formula & symmetry & system & expt. & functional & remark & result \\
\hline
BeSe & P42/mnm & - & - & PBE & - & m_h* (harmonic average over directions) 0.508 m0 \\
Al₇Zn & R3̄m, rhombohedral & - & - & PET-MAD-S 1.6 (machine-learned potential) & - & mean atomic volume 16 Å^3/atom \\
ordered W₀.₂₅Mo₀.₇₅N & P3̄m1, trigonal & - & - & LDA & - & density of states N(E) averaged over approximately E_F ± 0.2 eV 0.355 states/eV per atom \\
TiMoN2 & P-6m2 & - & - & PBEsol & - & mean atomic volume 10 Å^3/atom \\
AlN & F-43m & - & AlN (P63mc): volume 10.43 Å³/atom (diffraction) & r2SCAN & - & mean atomic volume 10 Å^3/atom \\
Mg₂LiNaF₆ & Amm2, orthorhombic & ε_biax = +1% in the (100) plane & - & HSE06@PBE & - & calculated direct gap E_g,dir 9.312 eV \\
ReMo₂NbS₈ & P3m1, trigonal & ε_biax = -1.5% in the (0001) plane & - & HSE06 & doubtful: the k-mesh, or the interpolation on it, may be too coarse & total magnetic moment per atom 0.1 Bohr magnetons per atom \\
HgKRbO₂ & I4mm, tetragonal & -2.4% strain applied along the [001] axis & - & PBE & - & static ε_r 8 \\
Mo₂WSi₆ & C222, orthorhombic & +2% strain applied along the [100] axis & - & PBEsol & - & E(ε) − E(0) 6.144 meV per atom; σ (uniaxial, tension positive) 7.275 GPa \\
Ca₂HgCdS₄ & P3m1, trigonal & - & - & r2SCAN & doubtful & one-third of the trace of the high-frequency dielectric tensor 5.073; n_∞ (orientational average) 2.252 \\
Sc4AlGaN6 & C2/m & - & - & r2SCAN & doubtful & m_e* 0.38 m0 \\
ordered InSe₀.₅S₀.₅ & P6₃mc, hexagonal & - & - & PBEsol+D3 & - & ΔE_f -0.6 eV per atom \\
Al₂Ti & Cmmm, orthorhombic & ε_biax = -3.6% in the (001) plane & - & PBEsol & without LO-TO splitting & highest phonon wavenumber at q = 0 (without LO–TO splitting) 391 1/cm \\
Ga₆Fe₆Mg & P6/mmm, hexagonal & - & - & MACE-MPA-0 (machine-learned potential) & - & lowest zone-center optical phonon frequency (negative if imaginary) 74.36 1/cm \\
GeSnN2 & R-3m & - & - & SevenNet-l3i5 (machine-learned potential) & - & bulk modulus K 213 GPa \\
TiSiO4 & F-43m & - & - & MACE-MPA-0+D3(BJ) (machine-learned potential) & - & VRH shear modulus G 25.99 GPa; polycrystalline Young's modulus (Hill) 72.10 GPa; C11 127.8 GPa; C12 95.69 GPa; C44 35.91 GPa; Hill-averaged Poisson ratio 0.387 \\
NbTaLi₂O₆ & R3̄, rhombohedral & - & - & PBE & - & bulk modulus K 142 GPa \\
RbCuO & I4/mmm & started as I4/m & volume 22.04 Å³/atom (diffraction) & r2SCAN & - & mean atomic volume 22 Å^3/atom \\
ordered CdSe₀.₅Te₀.₅ & R3m, rhombohedral & - & - & GW (G₀W₀@PBE) & - & calculated electronic band gap 0.9 eV \\
CaLa2BiO6 & R-3 & - & - & MACE-MPA-0 (machine-learned potential) & - & mean atomic volume 17 Å^3/atom \\
Cu₃Co & Pmm2, orthorhombic & - & - & PET-OMat-S (machine-learned potential) & - & lowest zone-center optical phonon frequency (negative if imaginary) 107.3 1/cm \\
fcc Co & - & - & density 8.7 g/cm³ (β, fcc (A1), 291 K) & PBEsol & doubtful & theoretical density 9.322 g/cm3 \\
ordered Hg₀.₈Zn₀.₂Se & R3m, rhombohedral & +2% strain applied along the [0001] axis & - & MACE-MPA-0 (machine-learned potential) & - & mean atomic volume 30 Å^3/atom \\
hcp Cu & P6₃/mmc, hexagonal & - & - & r2SCAN & - & density of states N(E) averaged over approximately E_F ± 0.2 eV 0.299 states/eV per atom; average Fermi velocity 10.73 10⁵ m/s \\
beta-NaS & P63/mmc & - & - & r2SCAN & - & calculated electronic band gap 1.7 eV \\
NaCl-type InTe & - & pressure: 3 GPa & - & PBE+D3 & without LO-TO splitting & highest phonon wavenumber at q = 0 (without LO–TO splitting) 99 1/cm \\
W₂SSe₂Te & P3m1, trigonal & - & - & rev-vdW-DF2 & - & ΔE_f -0.5 eV per atom \\
Ni3Cu3Sn2 & Pmm2 & +2.4% biaxial strain in the (001) plane, other dimensions held & - & PET-OMat-S (machine-learned potential) & - & E(ε) − E(0) 13.80 meV per atom; ⟨σ_∥⟩ (tension positive) 6.413 GPa \\
Tl2SnCl6 & Fm-3m & +1.6% biaxial strain in the (110) plane, other dimensions held & - & PBE & doubtful & m_h* (harmonic average over directions) 1.923 m0 \\
ScInZn₄O₇ & P6₃/mmc, hexagonal & - & - & r2SCAN & - & lattice parameter a 3.349 Å; lattice parameter c 33.22 Å; theoretical density 5.489 g/cm3; average nearest-neighbour interatomic distance 1.986 Å; shortest center-to-vertex distance in the Zn coordination polyhedron 1.958 Å; first-shell Zn bond distance (max.) 2.027 Å \\
AlIn₅As₆ & Cm, monoclinic & - & - & MACE-MPA-0 (machine-learned potential) & - & lowest zone-center optical phonon frequency (negative if imaginary) 44.24 1/cm \\
ordered Hf₀.₇₅Zr₀.₂₅O₂ & Amm2, orthorhombic & +0.8% strain applied along the [100] axis & - & r2SCAN+rVV10 & - & m_e* 0.90 m0 \\